Computed values

With r2SCAN+D3(BJ), we obtain for the (110) surface plane of orthorhombic Y₂ScInN₄ (Pmm2, orthorhombic) (8.4 Å thick film) an E_vac − E_VBM of 3.35 eV.

With PBEsol, we obtain for the (110) surface plane of tetragonal Ca₅PdAu₄ (P4/mmm, tetragonal) (5.0 Å thick film) an E_surf of 0.68 J m-2.

With PBEsol, we obtain for tetragonal Mn₄CoAl₅ (P4/mmm, tetragonal) a transverse acoustic velocity vT in polycrystalline form of 4.164 km/s and an elastic Debye temperature θD of 593.5 K.

With HISS, we obtain for the (110) surface of Ti2VCN2 (I4/mmm) (8.3 Å film) an average DOS within approximately ±0.2 eV of the Fermi level of 0.306 states/eV per atom.

With TM, we obtain for monoclinic Sr₂AgB₂S₆ (C2/m, monoclinic) a formation enthalpy of -1.04 eV per atom.

Calculations on orthorhombic silver aluminium sulfide (Pna2₁, orthorhombic) with HSE06 yield a lattice parameter along the a axis of 6.627 Å, a unit cell dimension b of 8.033 Å, a lattice parameter c of 6.459 Å, a ρ_calc of 3.844 g/cc, an average nearest-neighbor distance ⟨dNN⟩ of 2.329 Å and a minimum atomic pair distance r_min of 2.250 Å. Measurements on AgAlS2 (chalcopyrite, I-42d) find a density of 3.94 g/cm³.

Calculations on the (110) surface plane of tetragonal HfZr₄Zn (P4/mmm, tetragonal) (8.9 Å thick film) with optB88-vdW (remark: doubtful: it includes the strain energy of another functional's geometry) yield an E_surf of 1.63 J m-2.

With r2SCAN+D3(BJ), we obtain for a freestanding sheet of rhombohedral VSe₂H (R3m, rhombohedral) (2-layer stack) a thickness excluding van der Waals radii of 9.941 Å and an average interlayer distance d of 6.585 Å.

With r²SCAN, we obtain for the (010) surface plane of orthorhombic Ca₂MgO₃ (Immm, orthorhombic) (11.6 Å thick film) an E_vac − E_VBM of 4.44 eV.

Calculations on monoclinic Pt₂Pd₆AsP (Cm, monoclinic) with HSE06 (remark: doubtful: it includes the strain energy of another functional's geometry) yield a formation energy referenced to the C2/m phases of PtPd₃P and PtPd₃As of 3.881 meV per atom.

Calculations on the (101) surface plane of tetragonal Ba₂Rh (P4₂/mnm, tetragonal) (7.7 Å thick film) with PBEsol yield a work function Φ of 2.20 eV.

Calculations on monoclinic strontium mononitride (C2/m, monoclinic) with MS1 yield an average DOS within approximately ±0.2 eV of the Fermi level of 0.476 states/eV per atom.

With r²SCAN, we obtain for Cu_Co in monoclinic NaH₃Co₂Mo₂O₁₀ (C2/m, monoclinic) (1 out of 4) a lattice parameter along the a axis of 9.351 Å, a unit cell dimension b of 6.342 Å, a lattice parameter c of 7.618 Å, a mean distance between the dopant and its 6 nearest neighbours of 2.093 Å and a volume change per atom of 0.908 %.

Calculations on I_S (site 3 of 3) in hexagonal gallium sesquisulfide (1 out of 18) with r2SCAN+rVV10 yield a calculated maximum gap around the Fermi energy of 1.564 eV and a calculated gap between the highest occupied and lowest unoccupied levels of 0.000 eV. When undoped Ga2S3 (monoclinic, Cc) is measured, the band gap is 3.05 eV (single crystal, 300 K, thermoreflectance).

Calculations on the (100) surface plane of tetragonal SrIr₂As₂ (I4/mmm, tetragonal) (4.0 Å thick film) with HSE06 yield a work function Φ of 4.67 eV.

With PET-MAD-S 1.6 (machine-learned potential), we obtain for the (112̄0) surface plane of rhombohedral iridium trifluoride (R3̄c, rhombohedral) (7.4 Å thick film) an E_surf of 1.51 J m-2.

With r²SCAN, we obtain for CdHg3S4 (Amm2) a ρ_calc of 6.409 g/cc, an average nearest-neighbor distance ⟨dNN⟩ of 2.518 Å, a lattice parameter along the a axis of 4.227 Å, a unit cell dimension b of 10.21 Å, a lattice parameter c of 10.12 Å and an average distance from Hg to its 4 nearest neighbors of 2.577 Å.

With PBEsol, we obtain for V_Se× (site 3 of 3) in monoclinic Hf₂Sn₂S₅Se₃ (Pm, monoclinic) (24-atom supercell) (remark: doubtful: the moment doesn't fit the electron count, so bands are partly filled on this k-mesh) a cell spin magnetic moment of 1.332 μ_B and a maximum local spin moment of 0.444 μ_B.

With HSE06, we obtain for Pd_Pt (next to 6 Ag and 6 Pt) in trigonal Pt₇Ag₂ (P3̄1m, trigonal) (1 out of 21) an average DOS within approximately ±0.4 eV of the Fermi level of 0.727 states/eV per atom.

Calculations on the (11-20) surface of MgTi4InN2 (P-6m2) (6.1 Å film) with r2SCAN+D3(BJ)-ATM yield an average DOS within approximately ±0.2 eV of the Fermi level of 0.691 states/eV per atom.

Calculations on V_Si× (12-fold site) in monoclinic TiCo₆Si₅ (P2/m, monoclinic) (48-atom supercell) with PBEsol yield a mean outward NN displacement Δr around the defect of -0.043 Å and a largest host-atom relaxation distance of 0.413 Å.

With r2SCAN+D3(BJ), we obtain for a sheet of AgSCO3F3 (R-3) (1 layer) an average nearest-neighbor distance ⟨dNN⟩ of 1.517 Å, a thickness excluding van der Waals radii of 8.546 Å and a lattice parameter along the a axis of 5.127 Å.

With HSE06, we obtain for the (001) surface plane of orthorhombic Fe₂Ir (Cmcm, orthorhombic) (8.0 Å thick film) (remark: not the ground state) an average DOS within approximately ±0.2 eV of the Fermi level of 0.385 states/eV per atom, a spin polarisation near the Fermi level of -16.28 % and a maximum local spin moment of 3.336 μ_B.

Calculations on tetragonal Ca₅Zn₄Ge (P4/mmm, tetragonal) with HSEsol yield an average DOS within approximately ±0.2 eV of the Fermi level of 0.522 states/eV per atom.